Simulation summary

Calculations on ordered Ni2Al2Sn0.5Si0.5 (P3m1) with DFT-PBE yield a formation energy of -0.5 eV per atom.

Calculations on Lu2SnBr8 (C2/m) with optB86b-vdW yield a net magnetic moment of 0.0 μB per atom.

With r2SCAN+U, we obtain for V2F5 (P21/c) a formation energy of -3.1 eV per atom.

With PBEsol+DMFT at 600 K with a fixed double counting, paramagnetic, we obtain for tetragonal CoSe (P4/nmm) (double counting: fixed, kelvin: 600) a paramagnet's gap by DMFT of 0.0 eV, a mass enhancement by DMFT of 1.7, an electronic heat capacity coefficient γ by DMFT, per formula unit of 13.6 mJ/(mol K²), a paramagnet's largest lasting local moment along one axis by DMFT of 0.5 μB and a largest instantaneous local moment along one axis by DMFT of 1.61 μB.

Calculations on CaAuSn (Imm2) with DFT-PBE yield a calculated band gap of 0.0 eV.

Calculations on BaAl2Te4 (P4/nbm) (temperature: 300) with Boltzmann equation in PET-MAD (on a structure that the potential relaxed and DFT didn't) yield a free path beyond which half of the heat is carried at 300 K by the Boltzmann equation in a learned potential of 19.9 nm.

Calculations on Ag2CuMnO4 (C2) with DFT-PBE yield a density of 6.45 g/cm³, an energy above competing phases of 131 meV/atom and a cohesive energy of 3.82 eV/atom.

Calculations on La2MnPdO6 (P21/c) with DFT-PBE yield a density of 6.90 g/cm³, an energy above competing phases of 92 meV/atom, a cohesive energy of 5.77 eV/atom and a states at Fermi level of 0.24 per eV per atom.

With DFT-r2SCAN, we obtain for V3Fe (Pm-3n) a bulk modulus of 188 GPa.

Calculations on Cs2TiI6 (P-3m1) with rev-vdW-DF2 yield a density of 4.87 g/cm³ and an energy above competing phases of 20 meV/atom.

Calculations on Ruddlesden–Popper Sr3V2O7 with DFT-r2SCAN yield a largest atomic moment of 0.81 μB, a magnetisation of 0.16 T, a size of the spin polarisation at Fermi level of 100 % and a lead of parallel spins over the best other order of 0.0 meV per magnetic atom.

With DFT-r2SCAN, we obtain for La2Fe2Co12Zn3 (R3m) a volume of 14 Å³ per atom.

With DFT-PBE, we obtain for Hf3Ni2Si3 (Cmcm) a net magnetic moment of 0.0 μB per atom.

With DFT-r2SCAN, we obtain for SrIr2GeAs (P4/nmm) a volume of 20 Å³ per atom.

Calculations on Sr2SiS4 (P21/m) with DFT-HSE06 yield a calculated least direct gap of 4.17 eV. Experiment gives it a band gap of 4.35 eV (monoclinic P21/m, powder, diffuse reflectance).

Calculations on AgZn2BS4 (I-4) with r2SCANh yield a calculated least direct gap of 2.79 eV and a density of 4.35 g/cm³.

With r2SCAN+U, we obtain for KCo2F6 (P42/mmc) a formation energy of -2.4 eV per atom.

With DFT-r2SCAN, we obtain for CsNbO3 (Pbcm) a formation energy of -2.6 eV per atom.

With r2SCAN+U, we obtain for PbCr2O4 (P2/c) a volume of 13 Å³ per atom.

With DFT-r2SCAN, we obtain for Th3Zr2Pt5Sn5 (R3m) a volume of 24 Å³ per atom.

With DFT-PBEsol, we obtain for Ir3Si (I4/mcm) (compare: mixture) a volume in PBEsol of 13.58 Å³ per atom and a formation energy in PBEsol of -0.408 eV per atom. In the lab, it shows a formation enthalpy of -36.7 kcal/mol (298 K).

With DFT-r2SCAN, we obtain for Fe5Pt3 (Cmmm) a shear modulus of 57 GPa and a Young's modulus of 155 GPa.

Calculations on Ba2MnBi2 (Ibam) with r2SCAN+rVV10 yield a largest atomic moment of 4.28 μB, a magnetisation of 0.00 T and a lead of parallel spins over the best other order of -107 meV per magnetic atom.

With r2SCAN+U, we obtain for SrCoTc2O6 (R3) a calculated least direct gap of 1.55 eV.